Pd9Sn2Bi (P4/mmm, no. 123), Cd-on-Sn substitution (Cd_Sn), 25% Cd substitution by PBEsol+DMFT => largest lasting moment of a d shell in the paramagnet 0.011 μB, largest instantaneous moment of a d shell 0.672 μB
Sc2HfIr2 (P-3m1, no. 164), neutral B interstitial (B_i), calculated in a cell of 45 atoms by LDA => density of states within about 0.4 eV of the Fermi level 0.597 states/eV per atom
MgSnPb3Se5 (Cm) by optB88-vdW (remark: doubtful: it includes the strain energy of another functional's geometry) => energy of mixing from MgPb4Se5 and MgSn4Se5 in the C2/m structure -0.021 meV/atom
SrPdAgSi2 (I-4m2, no. 119), La-on-Sr substitution (La_Sr), sublattice concentration 1/5 by PET-OMAD-S (machine-learned potential) => substitution energy -1.0 eV
SrO2 (Immm, no. 71), (010) facet, 10.9 Å slab by HISS => electron affinity 1.4 eV
Cu2CdSiSSe3 (Cm, no. 8) by GGA-PBEsol => transverse speed of sound in a polycrystal 2.235 km/s, elastic Debye temperature 270.2 K
FeGe2 (P42/mnm) by AM05 => calculated band gap 0.0 eV; vs experiment: FeGe2 (I4/mcm): band gap 0 eV (metallic, no gap)
ZrTa4C5 (I4/mmm, no. 139) by optB88-vdW => density of states within about 0.2 eV of the Fermi level 0.306 states/eV per atom